## zinc-blende BSb
GGA-PBE results
ρ_calc: 5.981 g/cm^3
average nearest-neighbor distance: 2.286 Å
a-axis lattice constant: 5.280 Å
⟨d⟩ from the B site to its 4 NNs: 2.286 Å

## monoclinic gallium telluride (Ga2Te3) (Cc)
GGA-PBE results
ρ_calc: 5.295 g/cm^3
average nearest-neighbor distance: 2.636 Å
a-axis lattice constant: 7.344 Å
cell parameter along the b axis: 12.88 Å
c-axis length: 7.317 Å
β (conventional cell): 108.8 °
experiment: Ga2Te3 (α, F-43m): density = 5.57 g/cm³ (300 K)

## hexagonal Ge1 Te1 (P6_3/mmc)
rVV10 results
ρ_calc: 5.761 g/cm^3
average nearest-neighbor distance: 3.070 Å
a-axis lattice constant: 4.247 Å
c-axis length: 7.390 Å
shortest distance between germanium and a neighbouring atom: 3.070 Å
experiment: Ge1 Te1 (R3m): density = 6.14 g/cm³

## rhombohedral scandium nickel iron oxide (Sc2NiFeO6) (R3)
GGA-PBE results
ρ_calc: 4.648 g/cm^3
average nearest-neighbor distance: 1.977 Å
a-axis lattice constant: 5.176 Å
c-axis length: 13.88 Å
⟨d⟩ from the Ni site to its 6 NNs: 2.061 Å

## monoclinic Pt4 Si1 Sn3 (Pm)
r²SCAN results
ρ_calc: 12.97 g/cm^3
average nearest-neighbor distance: 2.577 Å
a-axis lattice constant: 6.188 Å
cell parameter along the b axis: 3.806 Å
c-axis length: 6.328 Å
β (conventional cell): 90.30 °

## rhombohedral tantalum chromium carbide (Ta2CrC2) (R-3m), spins alternating (0001) planes
GGA-PBEsol results
ρ_calc: 12.55 g/cm^3
average nearest-neighbor distance: 2.114 Å

## Al4PAs3 (Pc)
GGA-PBE results
ρ_calc: 3.299 g/cm^3
average nearest-neighbor distance: 2.435 Å
a-axis lattice constant: 6.951 Å
cell parameter along the b axis: 8.036 Å
c-axis length: 6.950 Å
β (conventional cell): 109.4 °

## cubic As1 Cu1 Ge1 (F-43m)
DFT-LDA results
ρ_calc: 6.957 g/cm^3
average nearest-neighbor distance: 2.539 Å
a-axis lattice constant: 5.863 Å
⟨d⟩ from the Cu site to its 8 NNs: 2.539 Å

## cubic intermetallic AuScHg2 (Fm-3m)
GGA-PBE results
ρ_calc: 13.08 g/cm^3
average nearest-neighbor distance: 2.982 Å
a-axis lattice constant: 6.887 Å
⟨d⟩ from the Hg site to its 8 NNs: 2.982 Å

## orthorhombic sodium magnesium vanadium oxide (NaMgVO4) (Cmcm)
GGA-PBEsol results
ρ_calc: 3.233 g/cm^3
average nearest-neighbor distance: 1.825 Å
a-axis lattice constant: 5.599 Å
cell parameter along the b axis: 8.808 Å
c-axis length: 6.758 Å
⟨d⟩ from the Mg site to its 2 NNs: 2.034 Å

## monoclinic bismuth bromide (BiBr) (C2/m)
r2SCAN+D3(BJ) results
ρ_calc: 6.843 g/cm^3
average nearest-neighbor distance: 2.940 Å
a-axis lattice constant: 13.71 Å
cell parameter along the b axis: 4.239 Å
c-axis length: 10.21 Å
β (conventional cell): 109.2 °

## cubic PbZrO3 (Pm-3m), started as Pmmm
GGA-PBEsol results
ρ_calc: 8.144 g/cm^3
average nearest-neighbor distance: 2.238 Å
a-axis lattice constant: 4.134 Å
shortest distance between lead and a neighbouring atom: 2.923 Å
experiment: density = 7.9826 g/cm³ (cubic perovskite, 520 K, X-ray density from lattice constant), a = 4.16 Å (cubic perovskite, paraelectric, 523 K)

## tetragonal intermetallic Au2InSn (P4/mmm)
GGA-PBEsol results
ρ_calc: 12.61 g/cm^3
average nearest-neighbor distance: 3.003 Å
a-axis lattice constant: 4.707 Å
c-axis length: 3.731 Å
⟨d⟩ from the Au site to its 12 NNs: 3.112 Å

## rhombohedral Ga1 In3 P2 Sb2 (R3m)
GGA-PBE results
ρ_calc: 4.997 g/cm^3
average nearest-neighbor distance: 2.647 Å
a-axis lattice constant: 4.376 Å
c-axis length: 43.26 Å
⟨d⟩ from the In site to its 4 NNs: 2.717 Å

## SnSi3 (R3m)
r²SCAN results
ρ_calc: 3.581 g/cm^3
average nearest-neighbor distance: 2.417 Å
a-axis lattice constant: 4.046 Å
c-axis length: 19.92 Å
⟨d⟩ from the Sn site to its 4 NNs: 2.549 Å

## Ge3Ta5C5Sn3 (P3m1)
rev-vdW-DF2 results
ρ_calc: 8.987 g/cm^3
average nearest-neighbor distance: 2.232 Å
a-axis lattice constant: 3.333 Å
c-axis length: 29.55 Å
average Ta-site bond length (first coordination sphere): 2.226 Å

## MoN (P63mc)
GGA-PBEsol results
ρ_calc: 7.901 g/cm^3
average nearest-neighbor distance: 1.970 Å
a-axis lattice constant: 2.935 Å
c-axis length: 6.196 Å
⟨d⟩ from the Mo site to its 4 NNs: 2.019 Å
experiment: MoN (phase not stated): density = 9180 kg/m³

## HfZr3Si4O4 (I4mm)
r²SCAN results
ρ_calc: 6.622 g/cm^3
average nearest-neighbor distance: 2.236 Å
a-axis lattice constant: 4.659 Å
c-axis length: 14.52 Å
average O-site bond length (first coordination sphere): 2.493 Å

## cubic iron selenide (FeSe) (F-43m)
rev-vdW-DF2 results
remark: not the ground state
ρ_calc: 6.193 g/cm^3
average nearest-neighbor distance: 2.273 Å
a-axis lattice constant: 5.249 Å
shortest distance between iron and a neighbouring atom: 2.273 Å
experiment: FeSe (P4/nmm): density = 6.7 g/cm³ (300 K)

## CaBeO4 (P21/c)
GGA-PBEsol results
ρ_calc: 3.373 g/cm^3
average nearest-neighbor distance: 1.663 Å
a-axis lattice constant: 4.571 Å
cell parameter along the b axis: 4.573 Å
c-axis length: 5.336 Å
β (conventional cell): 93.45 °

## L12 ScPd3
GGA-PBE results
ρ_calc: 9.393 g/cm^3
average nearest-neighbor distance: 2.834 Å
a-axis lattice constant: 4.008 Å
⟨d⟩ from the Sc site to its 12 NNs: 2.834 Å
experiment: a = 3.969 Å (diffraction)

## rhombohedral manganese nickel niobium oxide (Mn2NiNbO6) (R3)
GGA-PBEsol results
remark: not the ground state
ρ_calc: 5.771 g/cm^3
average nearest-neighbor distance: 1.952 Å
a-axis lattice constant: 5.014 Å
c-axis length: 14.17 Å
⟨d⟩ from the Ni site to its 6 NNs: 2.090 Å

## trigonal C3 Ge4 Si1 (P3m1), at 1.5 GPa
GGA-PBEsol results
ρ_calc: 5.610 g/cm^3
average nearest-neighbor distance: 2.034 Å
distance from silicon to the closest atom in its first coordination shell: 2.554 Å
largest Si–ligand distance in the first coordination shell: 2.802 Å
relative volume change: -13.02 %

## monoclinic Bi1 O6 Sb1 Tl6 (Cm)
GGA-PBE results
ρ_calc: 7.839 g/cm^3
average nearest-neighbor distance: 2.278 Å
a-axis lattice constant: 7.987 Å
cell parameter along the b axis: 9.991 Å
c-axis length: 9.013 Å
β (conventional cell): 103.2 °

## rhombohedral Fe2 O1 Se1 (R-3m)
GGA-PBEsol results
ρ_calc: 6.948 g/cm^3
average nearest-neighbor distance: 2.219 Å
a-axis lattice constant: 3.277 Å
c-axis length: 15.94 Å
⟨d⟩ from the Fe site to its 3 NNs: 2.102 Å

## beta-PtAl
r²SCAN results
ρ_calc: 12.80 g/cm^3
average nearest-neighbor distance: 2.655 Å
a-axis lattice constant: 3.066 Å
shortest distance between platinum and a neighbouring atom: 2.655 Å
experiment: PtAl (P213): density = 12.8 g/cm³ (X-ray)

## trigonal lutetium bismuth gallium oxide (LuBiGa2O6) (P-3m1)
GGA-PBEsol results
ρ_calc: 8.201 g/cm^3
average nearest-neighbor distance: 1.996 Å
a-axis lattice constant: 3.490 Å
c-axis length: 11.89 Å
⟨d⟩ from the Bi site to its 6 NNs: 2.352 Å

## monoclinic indium lithium oxide (In3Li5O4) (Pm)
GGA-PBE results
ρ_calc: 3.953 g/cm^3
average nearest-neighbor distance: 1.932 Å
a-axis lattice constant: 5.572 Å
cell parameter along the b axis: 6.288 Å
c-axis length: 5.998 Å
β (conventional cell): 117.6 °

## body-centered cubic Mo
GGA-PBEsol results
ρ_calc: 10.40 g/cm^3
average nearest-neighbor distance: 2.710 Å
a-axis lattice constant: 3.129 Å
⟨d⟩ from the Mo site to its 8 NNs: 2.710 Å
experiment: density = 10.2 g/cm³ (bc cubic, 293 K), a = 3.147 Å (body-centred cubic)

## L1₁-ordered CuPt
GGA-PBE results
ρ_calc: 15.34 g/cm^3
average nearest-neighbor distance: 2.676 Å
a-axis lattice constant: 2.735 Å
c-axis length: 12.96 Å
⟨d⟩ from the Cu site to its 12 NNs: 2.706 Å
experiment: a = 2.7, c = 12.9 Å (L1_1 (rhombohedral, ordered)); CuPt (hongshiite, R-3m): density = 15.63 g/cm³

## monoclinic Cl1 H1 Li6 S2 (C2)
GGA-PBEsol results
ρ_calc: 1.414 g/cm^3
a-axis lattice constant: 6.646 Å
cell parameter along the b axis: 5.756 Å
c-axis length: 8.861 Å
β (conventional cell): 99.75 °
⟨d⟩ from the Cl site to its 10 NNs: 3.094 Å

## hexagonal Co3 Ge2 Si1 W3 (P-62m)
GGA-PBEsol results
ρ_calc: 12.91 g/cm^3
average nearest-neighbor distance: 2.385 Å
a-axis lattice constant: 5.983 Å
c-axis length: 3.741 Å
⟨d⟩ from the W site to its 15 NNs: 2.822 Å